| Crystal | Space group | System | Functional | Remark | Result | experiment |
|---|---|---|---|---|---|---|
| Hg<sub>6</sub>S<sub>2</sub>SeTe<sub>3</sub> | P3m1, #156 | - | r²SCAN | - | density 7.635 g/cm³; mean distance to the nearest neighbour 2.680 Å; lattice constant a 4.457 Å; lattice constant c 21.86 Å; mean distance from the Hg site to its 4 nearest neighbours 2.735 Å | - |
| In4NP2Sb | Pmm2 | - | GGA-PBEsol | - | volume 24.5 Å³/atom | - |
| FeGe<sub>2</sub>C<sub>6</sub>P<sub>6</sub> | P-3, #147 | on the lattice of FePb2C6P6 | LDA | - | theoretical band gap 0.61 eV | - |
| MoO<sub>3</sub> | Cmcm, #63 | -1.6% biaxial strain in the (100) plane | HSE | - | theoretical smallest direct gap 1.927 eV | MoO3 (orthorhombic alpha-MoO3, Pnma): smallest direct gap 3.2 eV (nanostructure, diffuse reflectance spectroscopy) |
| Ti<sub>4</sub>NiGaN<sub>2</sub> | P-6m2, #187 | - | r²SCAN | - | lattice constant a 2.973 Å; lattice constant c 12.94 Å; density 5.832 g/cm³; mean distance to the nearest neighbour 2.230 Å; shortest distance from Ga to its first shell of neighbours 2.765 Å; longest distance from Ga to its first shell of neighbours 2.973 Å | - |
| Mn<sub>2</sub>Co<sub>3</sub>Ge | P-3m1, #164 | at 6 GPa | rVV10 | - | density of states within about 0.2 eV of the Fermi level 0.365 states/eV per atom; spin polarisation near the Fermi level 99.91 %; largest spin moment on one atom 2.885 μB | - |
| ZrTaTi<sub>2</sub>Si<sub>4</sub> | Pmmm, #47 | - | r²SCAN | - | lattice constant a 3.674 Å; lattice constant b 4.509 Å; lattice constant c 7.577 Å; density 6.353 g/cm³; mean distance to the nearest neighbour 2.621 Å | - |
| Hf3Si3N8 | C2 | - | r²SCAN | - | theoretical band gap 2.23 eV | - |
| AuPd<sub>2</sub>NiSn<sub>2</sub> | P3m1, #156 | - | AM05 | - | energy of formation -0.35 eV/atom | - |
| Fe<sub>4</sub>Al<sub>3</sub>Ge | P4/mmm, #123 | - | AM05 | doubtful: it includes the strain energy of another functional's geometry | energy of formation -0.30 eV/atom | - |
| SrMgLa<sub>2</sub>O<sub>5</sub> | Immm, #71 | - | r²SCAN | - | hole mass (harmonic mean over directions) 1.541 m_e | - |
| Fe<sub>2</sub>MnB<sub>2</sub> | P4/mbm, #127 | - | LDA | - | volume 8.1 Å³/atom | - |
| Nb<sub>2</sub>CSe<sub>2</sub> | R-3m, #166 | -2% biaxial strain in the (0001) plane | OFR2 | doubtful: the average over energy may be far from the value at the Fermi level itself, and can even change the other way | density of states within about 0.2 eV of the Fermi level 0.212 states/eV per atom | - |
| C<sub>12</sub>H<sub>12</sub>N<sub>2</sub>Te<sub>2</sub> | P-1, #2 | - | DD-RSH-CAM | - | theoretical smallest direct gap 3.133 eV | - |
| CsMg<sub>2</sub>Cd<sub>2</sub>As<sub>3</sub> | Pmmm, #47 | - | r²SCAN | - | mean electron mass 0.13 m_e | - |
| CaS<sub>2</sub>C<sub>2</sub>O<sub>6</sub>Br<sub>6</sub> | R-3, #148 | - | rev-vdW-DF2 | - | density 3.399 g/cm³; mean distance to the nearest neighbour 1.735 Å; lattice constant a 5.917 Å; lattice constant c 34.01 Å; mean distance from the Br site to its first shell of neighbours 1.948 Å | - |